1. GaIn2Sb3 (space group Cm): GGA-PBE (remark: doubtful: it includes the strain energy of another functional's geometry) E_form -0.1 eV atom⁻¹
2. ordered Ba0.5Sr0.5TiO3 (space group Cm): r²SCAN E_form -3.5 eV atom⁻¹
3. SiO2 (space group P6222): r²SCAN (remark: doubtful: it includes the strain energy of another functional's geometry) E_form -3.0 eV atom⁻¹; vs measured: SiO2 (amorphous, vitreous): formation enthalpy -903.49 kJ/mol (298 K)
4. ordered YAl0.5In0.5N2 (space group R3m): LAK (remark: doubtful: it includes the strain energy of another functional's geometry) E_form -1.1 eV atom⁻¹
5. TiCa3CAs2 (space group P-6m2): GGA-PBE E_form -0.4 eV atom⁻¹
6. ordered In0.2Ga0.4Al0.4Sb (space group Cm): PET-OMAD-S (machine-learned potential) E_form -0.1 eV atom⁻¹
7. Cd2ZnS3 (space group P3m1): GGA-PBE E_form -0.7 eV atom⁻¹
8. Sb2GaPAs2 (space group Imm2): PET-OMat-S (machine-learned potential) E_form 0.2 eV atom⁻¹
9. Zn3Ge3Sb4F4 (space group Imm2): GGA-PBE E_form -0.7 eV atom⁻¹
10. LiK2As (space group P63/mmc): GGA-PBEsol E_form -0.4 eV atom⁻¹
11. AlGaO3 (space group R32): r²SCAN (remark: doubtful: it includes the strain energy of another functional's geometry) E_form -2.7 eV atom⁻¹
12. Ge2Sb2STe4 (space group R3m): rev-vdW-DF2 E_form -0.1 eV atom⁻¹
13. NaSbTe2 (space group R-3m): GGA-PBE (remark: doubtful: it includes the strain energy of another functional's geometry) E_form -0.4 eV atom⁻¹
14. PtCu3 (space group R-3m): LDA E_form 0.0 eV atom⁻¹; vs measured: PtCu3 (Pm-3m): formation enthalpy -43.2 kJ/mol
15. CoMnSc (space group Imma): optB88-vdW (remark: not the ground state; doubtful: it includes the strain energy of another functional's geometry) E_form -0.3 eV atom⁻¹
16. CoMn (space group P-6m2): SevenNet-l3i5 (machine-learned potential) E_form -0.1 eV atom⁻¹